{"compound": "D0a Ni3Nb", "system": "-1.2% biaxial strain in the (010) plane", "method": "r²SCAN", "density of states within about 0.2 eV of the Fermi level [states/eV per atom]": 0.628, "energy relative to the unstrained cell [meV/atom]": 4.891, "mean in-plane stress, positive in tension [GPa]": -5.145}
{"compound": "InGaSbCl", "space_group": "P3m1", "method": "LDA+SOC", "density of states within about 0.2 eV of the Fermi level [states/eV per atom]": 0.290}
{"compound": "MoHfSi", "space_group": "No. 156", "method": "PBEsol", "density of states within about 0.2 eV of the Fermi level [states/eV per atom]": 0.528, "mean Fermi velocity [10⁵ m/s]": 4.105, "Drude plasma energy (mean over directions) [eV]": 4.216, "Drude plasma energy (in the basal plane) [eV]": 4.509, "Drude plasma energy (along c) [eV]": 3.558, "resistivity times mean free path, ρλ (mean over directions) [10⁻¹⁶ Ω m²]": 13.62}
{"compound": "Ni4GeSi3", "space_group": "Pm", "system": "+1.5% uniaxial strain along [100], other dimensions held", "method": "PBE", "density of states within about 0.2 eV of the Fermi level [states/eV per atom]": 0.306, "energy relative to the unstrained cell [meV/atom]": 2.272, "uniaxial stress, positive in tension [GPa]": 3.886}
{"compound": "Zr3S4", "space_group": "Cmmm", "system": "-3% biaxial strain in the (100) plane", "method": "GFN1-xTB (tight binding)", "density of states within about 0.2 eV of the Fermi level [states/eV per atom]": 3.374, "mean in-plane stress, positive in tension [GPa]": -2.805}
{"compound": "body-centered cubic Mo", "method": "WC", "density of states within about 0.2 eV of the Fermi level [states/eV per atom]": 0.635, "mean Fermi velocity [10⁵ m/s]": 7.809}
{"compound": "CrNb2HfC4", "space_group": "No. 160", "method": "LDA", "density of states within about 0.2 eV of the Fermi level [states/eV per atom]": 0.461, "spin polarisation near the Fermi level [%]": 21.21, "largest spin moment on one atom [μB]": 1.592}
{"compound": "GaZn2Si", "space_group": "No. 225", "system": "at 8 GPa", "method": "PBE", "remark": "doubtful: the k-mesh, or the interpolation on it, may be too coarse", "density of states within about 0.2 eV of the Fermi level [states/eV per atom]": 0.411, "mean Fermi velocity [10⁵ m/s]": 11.09}
{"compound": "IrTi3Si4", "space_group": "No. 6", "method": "r²SCAN", "density of states within about 0.2 eV of the Fermi level [states/eV per atom]": 0.489}
{"compound": "CoAl4", "space_group": "C2/m", "system": "at 10 GPa", "method": "LDA", "density of states within about 0.2 eV of the Fermi level [states/eV per atom]": 0.397}
{"compound": "Fe2C", "space_group": "Pnnm", "system": "spins ferromagnetic", "method": "PBEsol", "density of states within about 0.2 eV of the Fermi level [states/eV per atom]": 0.817, "spin polarisation near the Fermi level [%]": -51.14, "largest spin moment on one atom [μB]": 1.541}
{"compound": "Ga4N", "space_group": "Pm-3m", "method": "r²SCAN", "density of states within about 0.2 eV of the Fermi level [states/eV per atom]": 0.490}
{"compound": "Mn3W3B4", "space_group": "No. 38", "method": "PBEsol", "density of states within about 0.2 eV of the Fermi level [states/eV per atom]": 0.557, "spin polarisation near the Fermi level [%]": 14.35, "largest spin moment on one atom [μB]": 1.842}
{"compound": "Pt3LaB", "space_group": "No. 191", "system": "-1.6% biaxial strain in the (0001) plane", "method": "LDA+SOC", "density of states within about 0.2 eV of the Fermi level [states/eV per atom]": 0.412}
{"compound": "Si5Ge4Sn", "space_group": "No. 160", "system": "at 1 GPa", "method": "r²SCAN", "density of states within about 0.2 eV of the Fermi level [states/eV per atom]": 0.071}
{"compound": "Ca3Hf3Cd2C2", "space_group": "P-4m2", "system": "+3% biaxial strain in the (001) plane", "method": "LDA", "remark": "doubtful: the average over energy may be far from the value at the Fermi level itself, and can even change the other way", "density of states within about 0.2 eV of the Fermi level [states/eV per atom]": 0.890}
{"compound": "B2 RuTi", "method": "r²SCAN", "density of states within about 0.2 eV of the Fermi level [states/eV per atom]": 0.223, "mean Fermi velocity [10⁵ m/s]": 7.471, "shear modulus (Hill average) [GPa]": 118.8, "Young's modulus (Hill average) [GPa]": 304.2, "elastic constant C11 [GPa]": 456.5, "elastic constant C12 [GPa]": 117.8}
{"compound": "Co2LaGe2", "space_group": "No. 139", "method": "PBE", "density of states within about 0.2 eV of the Fermi level [states/eV per atom]": 0.927, "Drude plasma energy (mean over directions) [eV]": 3.671, "Drude plasma energy (in the basal plane) [eV]": 2.934, "Drude plasma energy (along c) [eV]": 4.817, "resistivity times mean free path, ρλ (mean over directions) [10⁻¹⁶ Ω m²]": 14.01, "resistivity times mean free path, ρλ (in the basal plane) [10⁻¹⁶ Ω m²]": 18.84}
{"compound": "AlAuK2I6", "space_group": "No. 123", "method": "PBE", "density of states within about 0.2 eV of the Fermi level [states/eV per atom]": 0.097}
{"compound": "rock-salt AlAs", "space_group": "No. 225", "system": "-1.5% biaxial strain in the (001) plane", "method": "PBEsol", "density of states within about 0.2 eV of the Fermi level [states/eV per atom]": 0.375, "mean Fermi velocity [10⁵ m/s]": 7.529, "energy relative to the unstrained cell [meV/atom]": 6.037, "mean in-plane stress, positive in tension [GPa]": -3.579}
{"compound": "Al3IrRu4NbTi", "space_group": "No. 38", "method": "LDA (VWN)", "density of states within about 0.2 eV of the Fermi level [states/eV per atom]": 0.393}
{"compound": "Sn4CuAu3", "space_group": "No. 10", "system": "+1.5% uniaxial strain along [001]", "method": "PBEsol", "density of states within about 0.2 eV of the Fermi level [states/eV per atom]": 0.335, "energy relative to the unstrained cell [meV/atom]": 0.467, "uniaxial stress, positive in tension [GPa]": 0.514}
{"compound": "rock-salt ZrN", "measured": "shear modulus 157 GPa (cubic rocksalt), Young's modulus 500 GPa (cubic), C11 471 GPa (rock salt), C12 88 GPa (295 K, neutron scattering)", "method": "PW91", "density of states within about 0.2 eV of the Fermi level [states/eV per atom]": 0.339, "mean Fermi velocity [10⁵ m/s]": 10.10, "shear modulus (Hill average) [GPa]": 153.0, "Young's modulus (Hill average) [GPa]": 381.6, "elastic constant C11 [GPa]": 534.6, "elastic constant C12 [GPa]": 110.4}
{"compound": "MoNb2N3", "space_group": "No. 71", "method": "r²SCAN", "density of states within about 0.2 eV of the Fermi level [states/eV per atom]": 0.551}
{"compound": "SnSi2CGe2", "space_group": "Cm", "system": "+1.12% shear strain between [001] and [010]", "method": "PBE", "density of states within about 0.2 eV of the Fermi level [states/eV per atom]": 0.171, "energy relative to the unstrained cell [meV/atom]": 0.501, "shear stress [GPa]": 0.730}
{"compound": "Ta2NbTi2C5", "space_group": "No. 160", "system": "+1% biaxial strain in the (10-10) plane, other dimensions held", "method": "revPBE", "density of states within about 0.2 eV of the Fermi level [states/eV per atom]": 0.313}
{"compound": "Ta2Au2P3Cl3", "space_group": "No. 38", "system": "on the lattice of Ag2Ta2P3Cl3", "method": "PBE", "density of states within about 0.2 eV of the Fermi level [states/eV per atom]": 0.451}
{"compound": "NbWO4", "space_group": "No. 65", "method": "PBEsol", "density of states within about 0.2 eV of the Fermi level [states/eV per atom]": 0.496}
{"compound": "Zr2Sr2P3Cl3", "space_group": "No. 38", "method": "SCAN", "remark": "doubtful", "density of states within about 0.2 eV of the Fermi level [states/eV per atom]": 0.064}
{"compound": "Zr2TaC2N", "space_group": "No. 156", "system": "on the lattice of HfZr2C2N", "method": "TPSS", "density of states within about 0.2 eV of the Fermi level [states/eV per atom]": 0.307}
{"compound": "GaSb3Te6", "space_group": "Cm", "method": "PBE+D3(BJ)", "remark": "doubtful", "density of states within about 0.2 eV of the Fermi level [states/eV per atom]": 0.110}
{"compound": "Tl2MgN2", "space_group": "No. 166", "method": "PBE+D3", "remark": "doubtful", "density of states within about 0.2 eV of the Fermi level [states/eV per atom]": 0.032}